Simulation summary

HfSnS4 (P-3m1, trigonal) (under uniaxial strain of -1.6% in the [11-20] direction) was studied in PET-OMAD-S+D3(BJ) (machine-learned potential), where its energy relative to the unstrained cell equals 2.123 meV/atom and its uniaxial stress, positive in tension equals -2.106 GPa.
In3Ga2Sb2As3 (R3m, rhombohedral) was studied in SevenNet-0 (machine-learned potential), where its lowest optical phonon at the zone centre (negative if imaginary) equals 27.78 cm⁻¹.
4H-Si (+3% (11-20) biaxial strain, out-of-plane dimension fixed) was studied in CHGNet 0.3.0 (machine-learned potential), where its energy relative to the unstrained cell equals 13.49 meV/atom and its mean in-plane stress, positive in tension equals 3.280 GPa.
Within GW (G₀W₀@LDA), WMoS4 (P-6m2, hexagonal) is found to have a calculated band gap of 1.3 eV. In experiments on WMoS4 (alloy, P63/mmc), the band gap is 1.4 eV (photoluminescence at ambient conditions).
Within r²SCAN, TaVCo6 (P-6m2, hexagonal) (at a pressure of 8 GPa) is found to have a change in volume of -2.750 %.
Within revTPSS, Cs2PbSnBr6 (Fm-3m, cubic) (under uniaxial strain of +0.8% in the [001] direction) (remark: doubtful: the result may have an error that comes from the set-up or the analysis) is found to have an electron effective mass of 0.19 electron masses.
BiTeCl (P6_3mc, hexagonal) was studied in PBE+D3(BJ), where its volume equals 32 Å³ per atom.
A 2D form of Sb2S3 was studied in PET-OMAD-S+D3(BJ) (machine-learned potential), where its mean in-plane Young's modulus of the sheet equals 51.47 N/m.
A 2D form of CrPCl was studied in GGA-PBEsol, where its largest spin moment on one atom equals 2.134 μB.
H12CrP4Cl2I (C2/m, monoclinic) was studied in GGA-PBEsol, where its largest spin moment on one atom equals 2.648 μB.
Within revTPSS, VW3Ge4Si4 (Imm2) is found to have a density of states within about 0.4 eV of the Fermi level of 0.270 states/eV per atom.
Within GGA-PBEsol, HfB12 (Fm-3m) is found to have a volume of 8 Å³ per atom.